crystal; symmetry; measured; method; modulus of rigidity (G) [GPa]; E [GPa]; Poisson ratio; crystal density [g cm⁻³]; inverse volume compressibility [GPa]; universal elastic anisotropy (AU)
gamma-MnO₂; No. 12; "MnO2 (phase not stated): density 5026 kg/m³ (298 K); MnO2 (pyrolusite, P42/mnm): bulk modulus 260 GPa (isothermal)"; r2SCAN+U; 84.3; 220; 0.30; 4.97; 172; 3.5
MgSn₄ intermetallic; No. 139; -; r2SCAN meta-GGA; 20.1; 52.4; 0.30; 5.66; 44.6; 0.94
MnGa12; Im-3m; -; r2SCAN meta-GGA; 41.8; 104; 0.24; 6.46; 67.0; 0.09
PrPdP; P63/mmc; -; r2SCAN meta-GGA; 51.4; 134; 0.30; 7.48; 112; 0.12
Sr3Cu4Zn2; C2/m; -; r2SCAN meta-GGA; 18.6; 49.3; 0.32; 5.17; 45.3; 0.14
lanthanum nickel germanide (La₅Ni₂Ge); No. 140; -; r2SCAN meta-GGA; 12.7; 35.1; 0.39; 6.89; 51.7; 0.63
xenotime YPO₄; -; density 4.25 g/cm³ (xenotime), bulk modulus 149 GPa (zircon, 300 K, synchrotron powder XRD); r2SCAN meta-GGA; 65.3; 171; 0.31; 4.25; 145; 3.2
CaCu₄Zn intermetallic; No. 216; -; r2SCAN meta-GGA; 27.7; 75.9; 0.37; 6.81; 96.5; 0.10
Pd6Ge2Si; P-62m; -; r2SCAN meta-GGA; 52.3; 143; 0.37; 10.2; 174; 1.2
Cu₃SbSe₄; No. 31; Cu3SbSe4 (I-42m): shear modulus 19 GPa (298 K), Young's modulus 53 GPa (298 K), Poisson's ratio 0.3 (polycrystal, 96.6% dense, 295 K, from measured sound velocities), density 6 g/cm³ (298 K, pycnometric); r2SCAN meta-GGA; 24.3; 64.8; 0.33; 5.77; 64.5; 0.30
ScAu₅Zn₄ intermetallic; No. 123; -; r2SCAN meta-GGA; 31.1; 86.4; 0.39; 13.1; 129; 2.4
(C₂H₆OS)(CHBr₃); No. 9; -; r2SCAN+rVV10; 4.3; 11.2; 0.31; 2.57; 9.3; 2.8